DFT results

When Na4OBrI in I4mm is calculated with PBEsol (remark: doubtful), the directionally averaged hole effective mass (harmonic mean) is 2.006 mₑ.
We ran DD-RSH-CAM on BaRaCaWO6 in F-43m and found that its calculated direct band gap is 5.518 eV.
We ran r²SCAN+rVV10 on LiFeF4 in Cmmm and found that its volume per atom is 10.6 Å3/atom.
In experiments on RhSn2 (I4/mcm), the volume is 19.37 Å³/atom (diffraction). We ran MS-B86bl on RhSn2 in I4/mcm and found that its volume per atom is 19.6 Å3/atom.